- TiVMoSnS8 in P2/m: PBEsol+DMFT maximum dynamically screened moment of a d shell in the paramagnetic state 0.978 μB, highest instantaneous on-site magnetic moment of the d electrons 1.918 μB, quasiparticle mass enhancement 1/Z 1.730
- MgCd2Zn2S5 (magnesium cadmium zinc sulfide) in R3m: GGA-PBEsol theoretical Eg^dir 1.551 eV
- VNb4 intermetallic in R-3m: r²SCAN average volume per atom 17 Å³/atom
- Sc2TeSe3 in P1, (010) in-plane biaxial strain of -4.5%: SOGGA (remark: without LO-TO splitting) highest phonon wavenumber at q = 0 (without LO–TO splitting) 292 cm^-1
- HfInS2 in R-3m: LDA D(E) averaged from about 0.2 eV below to about 0.2 eV above EF 0.425 states/eV per atom, mean Fermi speed 5.782 10⁵ m/s
- chalcopyrite BeGeN2: LDA harmonic mean of the directional hole effective masses 0.565 mₑ
- Bi2Te2O7 in C2/m: GGA-PBEsol average volume per atom 16 Å³/atom
- rhombohedral lanthanum ferrite, uniaxial strain ε = -2% along [0001]: PET-OMat-S (machine-learned potential) average volume per atom 12 Å³/atom; vs measured: unstrained LaFeO3 (Pnma): volume = 12.14 Å³/atom (275 K, diffraction)
- Zn2Hg2STe3 in R3m: MACE-MPA-0 (machine-learned potential) average volume per atom 31 Å³/atom
- RuCu3 intermetallic in P-6m2: GGA-PBEsol elastic stiffness coefficient c33 327.9 GPa, elastic stiffness coefficient c44 57.67 GPa, free-carrier plasma energy averaged over all directions 6.676 eV, intraband plasma energy for polarisation parallel to the basal plane 7.275 eV, Drude plasma energy ħω_p along the c axis 5.278 eV, orientation-averaged ρλ product 6.442 10⁻¹⁶ Ω m²
- TiNbC (titanium niobium carbide) in Cm: HISS (remark: doubtful: the cell and its end members may not have kept one structure) mixing energy relative to Nb2C and Ti2C in the P-3m1 structure 5.387 meV/atom
- TaNb2Au6 intermetallic in R-3m: GGA-PBEsol vL (polycrystal) 4.286 km s⁻¹, transverse acoustic velocity vT in polycrystalline form 2.117 km s⁻¹, elastic-constant Debye temperature TD 276.2 K
- GeSi6C in P3m1, (0001) in-plane biaxial strain of +1.5%: r²SCAN lowest ω_opt(Γ) (< 0 if imaginary) 73.89 cm^-1
- Ca2LaTaSe6 in R-3: GAM elastic stiffness coefficient c13 32.37 GPa, elastic stiffness coefficient c33 69.54 GPa, elastic stiffness coefficient c44 25.79 GPa, isotropic Poisson ratio (VRH) 0.286, vL (polycrystal) 3.948 km s⁻¹, transverse acoustic velocity vT in polycrystalline form 2.161 km s⁻¹
- strontium metasilicate in P2_12_12_1: GGA-PBEsol ε(0) 11; vs measured: SrSiO3 (C2/c): static permittivity = 7 (approximate value)
- Cu7Al intermetallic in Fm-3m: r²SCAN (remark: without LO-TO splitting) highest phonon wavenumber at q = 0 (without LO–TO splitting) 319 cm^-1